PBEsol predicts that TiCoSi (P-62m) (-1.5% biaxial strain in the (0001) plane) has a lattice parameter a of 5.875 Å, a cell length c of 3.739 Å, a ρ of 6.013 g/cc, a ⟨d_NN⟩ of 2.375 Å, a smallest first-neighbour distance of cobalt of 2.276 Å and a largest Co–ligand distance in the first coordination shell of 2.917 Å.
PBEsol predicts that TiAlO3 (R3c) (+1% uniaxial strain along [1-100]) has an average transverse strain of -0.338 %.
r2SCAN predicts that BaZrAl8 (C2/m) (+1.2% uniaxial strain along [010]) has a cell volume per atom of 21 Å^3/atom.
PBE gives Si2CGe (P3m1) (+1.5% isotropic strain within the (0001) plane) a computed band-gap energy of 0.0 eV.
r2SCAN predicts that BaSrHfZrO6 (P2/m) (at a pressure of 6 GPa) has a largest O–ligand distance in the first coordination shell of 2.085 Å and a relative change in volume ΔV/V_0 of -3.440 %.
HSE06 predicts that a 2D slab of MnBi2Se4 has a conduction band minimum below the vacuum level of 4.3 eV.
r2SCAN predicts that TiSi2O6 (C2) has a harmonic average of the effective mass of holes over crystal directions of 2.790 m₀.
PBEsol gives Ba2CaNb3O9 (Cmmm) (-1% strain applied along the [100] axis) a N(E) within ~0.4 eV of E_F of 0.236 states/eV per atom, a strain energy per atom of 0.895 meV atom⁻¹ and a σ (uniaxial, tension positive) of -2.107 GPa.
MACE-MPA-0 (machine-learned potential) predicts that Ni4B3 (C2/c) has a cell volume per atom of 8 Å^3/atom. When Ni4B3 (C2/c) is measured, the volume is 8.52 Å³/atom (diffraction).
LDA gives Al2PdAu (Fm-3m) (at the lattice parameters of Li2PdAu) a ⟨d_NN⟩ of 2.559 Å and a mean distance between the aluminum site and the 8 closest atoms of 2.559 Å.
PBE predicts that Al4C2Sn (R3m) has a N(E) within ~0.2 eV of E_F of 0.232 states/eV per atom.
GLLB-SC predicts that ScGaAlN3 (P3m1) (+1.8% [1-100]/[11-20] shear strain) has a harmonic average of the effective mass of holes over crystal directions of 0.735 m₀.